{"formula": "Ir₃Si₂", "sg": "C2/m, no. 12", "xc": "DFT (PBEsol)", "density of states within about 0.4 eV of the Fermi level [states/eV per atom]": 0.225}
{"formula": "wurtzite ZnTe", "case": "(112̄0)-plane biaxial strain: +2%", "xc": "hybrid DFT (HSE06)", "calculated band gap [eV]": 1.91, "observed": "ZnTe (P63mc): band gap 2.3 eV (nanostructure, micro-photoluminescence of single nanowires at room temperature)"}
{"formula": "TaRu₃Al₂", "sg": "P4/mmm, no. 123", "case": "using the TaRu₃In₂ cell parameters", "xc": "PET-MAD-S 1.6 (machine-learned potential)", "lowest optical phonon at the zone centre (negative if imaginary) [cm⁻¹]": 78.48}
{"formula": "CdHgSeTe", "sg": "Pmm2", "xc": "revPBE0", "calculated band gap [eV]": 1.20}